Computed values

Within PET-OMat-S (machine-learned potential), In4N3As (P3m1) (-1.2% uniaxial strain along [0001]) (remark: without LO-TO splitting) is found to have a highest optical phonon frequency at Γ of 512 cm⁻¹.

Within PBEsol+D3(BJ), Na2CdCl4 (Cmmm) (on the lattice of Na2CdBr4) (remark: without LO-TO splitting) is found to have a highest optical phonon frequency at Γ of 209 cm⁻¹.

Within LDA, PdSn (P63/mmc) (remark: without LO-TO splitting) is found to have a highest optical phonon frequency at Γ of 229 cm⁻¹.

omega-phase Nb (uniaxially strained by -1.5% along [1-100]) was studied in r2SCAN (remark: without LO-TO splitting), where its highest optical phonon frequency at Γ equals 203 cm⁻¹.

Within PBEsol, Ta2Nb4C3N3 (#156) (remark: without LO-TO splitting) is found to have a highest optical phonon frequency at Γ of 735 cm⁻¹.

Sc6Bi2PS3 (#12) was studied in r2SCAN (remark: without LO-TO splitting), where its highest optical phonon frequency at Γ equals 308 cm⁻¹.

Within r2SCAN, β-SrCN2 (#166) (remark: without LO-TO splitting) is found to have a highest optical phonon frequency at Γ of 2071 cm⁻¹.

Within PBEsol, In2AlGaO4 (#5) (remark: without LO-TO splitting) is found to have a highest optical phonon frequency at Γ of 732 cm⁻¹.

Pd2AuAl3 (#123) was studied in PBEsol (remark: without LO-TO splitting), where its highest optical phonon frequency at Γ equals 317 cm⁻¹.

Mg2ZnSSe2 (#156) was studied in PET-MAD-S 1.6 (machine-learned potential) (remark: without LO-TO splitting), where its highest optical phonon frequency at Γ equals 380 cm⁻¹.

Within PBEsol, KCdClBr2 (#11) (using the RbCdClBr2 cell parameters) (remark: without LO-TO splitting) is found to have a highest optical phonon frequency at Γ of 234 cm⁻¹.

Within HSE06, Y2CuAgC (#123) (remark: without LO-TO splitting) is found to have a highest optical phonon frequency at Γ of 627 cm⁻¹.

Zr2WAu (#225) was studied in EAM (force field) (remark: without LO-TO splitting), where its highest optical phonon frequency at Γ equals 167 cm⁻¹.

NbMo4Si (#38) (uniaxial strain ∥ [001]: +2%, transverse dimensions constant) was studied in PBEsol (remark: without LO-TO splitting), where its highest optical phonon frequency at Γ equals 304 cm⁻¹.

Within PET-OMAD-S (machine-learned potential), LaMgSi (I41md) (remark: without LO-TO splitting) is found to have a highest optical phonon frequency at Γ of 385 cm⁻¹.

ordered In0.8Ga0.2P (#82) (uniaxially strained by -4.5% along [100]) was studied in HSE06 (remark: without LO-TO splitting), where its highest optical phonon frequency at Γ equals 365 cm⁻¹.

In2Ga5AlAs8 (#156) was studied in PET-MAD-S 1.6 (machine-learned potential) (remark: without LO-TO splitting), where its highest optical phonon frequency at Γ equals 371 cm⁻¹.

Within BEEF-vdW, RuRhGa2 (P4/mmm) (remark: without LO-TO splitting) is found to have a highest optical phonon frequency at Γ of 244 cm⁻¹.

Within r2SCAN, cubic perovskite CsMgCl3 (#221) (at a pressure of 1 GPa) (remark: without LO-TO splitting) is found to have a highest optical phonon frequency at Γ of 252 cm⁻¹.

ZrPtS3Te (#156) was studied in rVV10 (remark: without LO-TO splitting), where its highest optical phonon frequency at Γ equals 304 cm⁻¹.

Within PBEsol, Cs2Sb2STe3 (#1) (remark: without LO-TO splitting) is found to have a highest optical phonon frequency at Γ of 337 cm⁻¹.

Experimentally, CuSbS2 (chalcostibite, Pnma) has a highest zone-centre phonon of 335 cm⁻¹ (film, Raman). chalcostibite CuSbS2 (#62) was studied in PBEsol (remark: without LO-TO splitting), where its highest optical phonon frequency at Γ equals 343 cm⁻¹.

Ti4NiAg (P4/mmm) was studied in PET-OMat-S (machine-learned potential) (remark: without LO-TO splitting), where its highest optical phonon frequency at Γ equals 307 cm⁻¹.

Within HSE06, Ti5Ge (#65) (using the Ti5Sn cell parameters) (remark: without LO-TO splitting) is found to have a highest optical phonon frequency at Γ of 274 cm⁻¹.

In the lab, unstrained CrSi2 (P6422) shows a highest zone-centre phonon of 456 cm⁻¹ (single crystal, 295 K, circularly polarised Raman). Within PBEsol, C40 CrSi2 (#180) (uniaxially strained by -3.6% along [0001]) (remark: without LO-TO splitting) is found to have a highest optical phonon frequency at Γ of 516 cm⁻¹.

Within LDA, Cs2KAlH6 (#225) (remark: without LO-TO splitting) is found to have a highest optical phonon frequency at Γ of 1531 cm⁻¹.

CdSiAsP (#24) was studied in PBEsol (remark: without LO-TO splitting), where its highest optical phonon frequency at Γ equals 458 cm⁻¹.

Within PBEsol, TiPd2Sb (#123) (remark: without LO-TO splitting) is found to have a highest optical phonon frequency at Γ of 246 cm⁻¹.

Within r2SCAN, Mn3HgS2Se2 (#160) (remark: not the ground state; without LO-TO splitting) is found to have a highest optical phonon frequency at Γ of 308 cm⁻¹.

Within r2SCAN, Sr2AlTaO6 (R-3) (remark: without LO-TO splitting) is found to have a highest optical phonon frequency at Γ of 868 cm⁻¹.

Within optPBE-vdW, Rb2Li4PSb (Pmm2) (remark: without LO-TO splitting) is found to have a highest optical phonon frequency at Γ of 446 cm⁻¹.

ZrSn2S2Se4 (#156) (uniaxially strained by -2.4% along [0001]) was studied in r2SCAN+D3(BJ) (remark: without LO-TO splitting), where its highest optical phonon frequency at Γ equals 323 cm⁻¹.